crystal; symmetry; system; theory; remark; result; experiment
Rb3CuMnO4; Cmcm; -; DFT-r2SCAN; -; magnetic moment 0.6 μB per atom; -
rhombohedral MgZnSe2; R3m; -; PET-OMAD-S (machine-learned potential); without LO-TO splitting; highest zone-center phonon 289 cm⁻¹; -
tetragonal ZrO2; -; -; DFT-PBE; -; volume 11 Å³ per atom; volume 11.13 Å³/atom (diffraction)
Pb3Ge5; P3m1; -; PET-OMat-S (machine-learned potential); doubtful: it relaxed to a cell whose proportions differ from the given one's by over 8%; formation energy 0.2 eV per atom; -
sinoite (Si2N2O); -; -2.4% isotropic strain within the (001) plane; GW (G0W0@PBEsol); -; computed smallest direct gap 7.502 eV; -
tetragonal Ba3ZrTi2O9; P4/mmm; -; LAK; doubtful: it includes the strain energy of another functional's geometry; formation energy -3.5 eV per atom; -
trigonal AlBP2; P-3m1; pressure: 1.5 GPa; PBE+D3(BJ); -; volume 14 Å³ per atom; -
Au2In3Sb; R3m; -1.5% biaxial strain in the (0001) plane; DFT-PBE; -; computed band gap 0.0 eV; -
cubic RbAlO2; Fd-3m; -1.6% isotropic strain within the (111) plane; DFT-PBEsol; doubtful; hole mass (harmonic mean over directions) 1.633 m_e; -
tetragonal HfTiN2; P4/mmm; -; r2SCAN+rVV10; -; formation energy -2.0 eV per atom; -
triclinic MgCdZnO3; P1; P1 chemical order, 53% hetero-pairs; HSE06@PBE; -; computed band gap 2.4 eV; -
hexagonal Ag3As; P6_3cm; +4.5% isotropic strain within the (0001) plane; DFT-PBEsol; -; "lattice constant a 8.106 Å; lattice constant c 7.838 Å; density 8.902 g/cm³; mean distance to the nearest neighbour 2.652 Å; shortest distance from As to its first shell of neighbours 2.600 Å; longest distance from As to its first shell of neighbours 3.439 Å"; -